Calculated properties

Q: What does RPBE give for FeB-type TiSi (Pnma)?
A: The a-axis lattice constant is 6.5873 Å, the lattice parameter b is 3.6691 Å and the unit cell dimension c is 5.0418 Å.
Measurements on TiSi (Pnma) find a = 6.55, b = 3.64, c = 4.99 Å (published cell of synthetic TiSi, on the paper's own axes).

Task: estimate the r2SCAN+rVV10 result for rutile-phase TiO2 containing 2 Sc in place of Ti and 1 vacant O site per 8 formula units (lowest arrangement found, (110) film clamped to the lattice of RuO2, space group Imm2, the ideal rutile cell's axes a ≤ b) (remark: not checked against measurements; for one orientation of the dopants).
Answer: cell parameter a 4.567 Å, lattice parameter b 4.567 Å, cell length c 3.108 Å, V/Z 32.24 Å3 and maximum deviation from 90° of the angles between lattice vectors 5.8 degrees